DFT results

Formula, Symmetry, Case, Functional, Remark, Computed band gap [eV], measured
rhombohedral Al4As4B3P3, R3m, uniaxial [0001] strain of +1.5%, r2SCAN0, -, 2.00, -
CdSe, Fm-3m, +0.75% uniaxial strain along [001], DFT (r2SCAN), -, 0.00, unstrained CdSe (phase not stated): band gap = 1.7 eV (bulk macrocrystals)
cubic Hf4Ir4Mo3WZr4, P-43m, -, hybrid DFT (HSE06), -, 0.00, -
pyrite-type lead dioxide, -, -, SCAN, -, 0.00, "PbO2 (β, P42/mnm): optical gap = 1.7 eV"
Sc2Sb2Se3Te3, Pm, at 4 GPa, SCAN, -, 0.39, -
monoclinic GeSbScTe4, Cm, -, AK13, -, 0.00, -
monoclinic Al3As2BP2, Pm, -, DFT (LDA), -, 0.58, -
Hg3Zn3SSe5, P3m1, +3.6% biaxial strain in the (0001) plane, DFT (LDA), -, 0.00, -
rhombohedral Ba2BiBr, R-3m, "(0001) biaxial strain, ε∥ = -3%, ε⊥ = 0", DD-RSH-CAM, -, 1.30, -
tetragonal PbSnO3 (lead metastannate), P4/mbm, -, hybrid DFT (HSE06), -, 2.96, "PbSnO3 (Fd-3m): band gap = 2.8 eV (powder, UV-vis diffuse reflectance)"
tetragonal Co6MnTi, P4/mmm, +1.5% (001) biaxial strain, DFT (PBEsol), doubtful, 0.00, -
monoclinic BaLaNiO6Sb, Cm, at p = 8 GPa, mBJ, -, 3.37, -
rhombohedral KIF6 (potassium hexafluoroiodate), R-3m, -, HSEsol, -, 5.01, -
monoclinic C10H18, P2_1/c, at p = 2 GPa, DD-r2SCANH, -, 9.59, -
Be2Zn3S5, R3m, at 10 GPa, DD-r2SCANH, -, 3.96, -
HgZnS2, P63mc, on the lattice of HgZnSe2, hybrid DFT (HSE06), -, 0.84, -